Simulation summary

- orthorhombic Hf₄Ni₄BiSb₃ in Amm2, orthorhombic: HSE06+D3(BJ) calculated band gap E_g 0.00 eV
- tetragonal YInOSe₂ in P4/nmm, tetragonal: optB88-vdW calculated band gap E_g 0.47 eV
- orthorhombic Nb₂WMoSe₈ in Pmm2, orthorhombic: r²SCAN+rVV10 calculated band gap E_g 0.00 eV
- tetragonal carbon diselenide in P4₂/mnm, tetragonal: HSE calculated band gap E_g 2.93 eV
- orthorhombic CaIrNi in Imma, orthorhombic: HSE calculated band gap E_g 0.00 eV
- tetragonal RhCo₃Ag₃Cu in P4̄m2, tetragonal, ε_biax = -0.75% in the (110) plane: r²SCAN calculated band gap E_g 0.00 eV
- MgZn3Te4 in P3m1: HSE06@PBE calculated band gap E_g 2.21 eV [observed: MgZn3Te4 (alloy, F-43m): band gap = 2.4 eV (UV-vis-NIR transmittance)]
- rhombohedral NaBrF₂ in R3̄m, rhombohedral, at 15 GPa: PBE0 calculated band gap E_g 2.91 eV
- Ag4IrNiAl6 in P4mm: r²SCAN calculated band gap E_g 0.00 eV
- trigonal MgMoF₆ in P3̄1c, trigonal, ε_biax = -0.8% in the (0001) plane: HSE12s calculated band gap E_g 2.78 eV
- rhombohedral Zn₃TlInSe₆ in R3, rhombohedral: HSE calculated band gap E_g 1.41 eV
- tetragonal zirconium monosulfide in P4/nmm, tetragonal, uniaxially strained by -1% along [100]: HSE calculated band gap E_g 0.00 eV [observed: unstrained ZrS (NaCl type, Fm-3m): band gap = 0 eV (a metal, no gap)]
- SnGe3O8 in C2/m, -1% uniaxial strain along [100]: HSE06@PBE calculated band gap E_g 3.17 eV
- orthorhombic V₂NiAl₂B₂ in Cmmm, orthorhombic, ε_biax = -3% in the (001) plane: PBEsol+DMFT calculated band gap E_g 0.00 eV
- tetragonal Sr₃Mg₄Y in P4/mmm, tetragonal: WC calculated band gap E_g 0.00 eV
- C7H8O2Te in P-1, at 2 GPa: r²SCAN+D3(BJ)-ATM (remark: doubtful: the cell isn't fully relaxed) calculated band gap E_g 1.91 eV
- ScGeBiTe4, sheet: mTASK calculated band gap E_g 1.28 eV
- trigonal LiPbCoH₆ in P3m1, trigonal: r²SCANh calculated band gap E_g 2.71 eV
- orthorhombic Hf₄Zr₂FeAs₂ in Amm2, orthorhombic, uniaxially strained by -3% along [010]: HSE calculated band gap E_g 0.00 eV
- monoclinic TaNb₂Cu₂Al₇ in Cm, monoclinic: WC calculated band gap E_g 0.00 eV
- InBN2 in P3m1, on the lattice of GaBN2: HSE calculated band gap E_g 2.89 eV
- hexagonal tungsten monocarbide in P6̄m2, hexagonal, uniaxially strained by -1.2% along [11̄00]: HSE calculated band gap E_g 0.00 eV [observed: unstrained WC (P-6m2): band gap = 0 eV (a metal, no gap)]
- monoclinic palladium diselenide in P2₁/c, monoclinic, ε_biax = -1% in the (010) plane: optPBE-vdW calculated band gap E_g 0.31 eV [observed: PdSe2 (orthorhombic, Pbca): band gap = 0.4 eV (polycrystal, thermal gap, p-type)]
- CoRh4 in I4/m: PBEsol+SOC calculated band gap E_g 0.00 eV
- tetragonal Cs₃CrO₈ in I4̄2m, tetragonal: HSE calculated band gap E_g 3.80 eV
- tetragonal MgMnSe₂ in P4̄m2, tetragonal, at 3 GPa: GGA-PBEsol calculated band gap E_g 0.55 eV
- Ba2CoB2O6 in R-3m, +2.4% biaxial strain in the (0001) plane: LDA calculated band gap E_g 0.00 eV
- cubic ThRhP in F4̄3m, cubic: revM06 calculated band gap E_g 2.44 eV
- Mg5NiIn in P4/mmm: rSCAN calculated band gap E_g 0.00 eV
- monoclinic Sn₈Bi₂AsP₃ in Pm, monoclinic: HSE calculated band gap E_g 0.00 eV
- PbFI, 2D form, ε_yy = +2%, other strain components zero, y in-plane and ⊥ shortest lattice vector: LDA (VWN) calculated band gap E_g 2.11 eV
- cubic LuOH in F4̄3m, cubic: PBEsol+U+SOC calculated band gap E_g 3.39 eV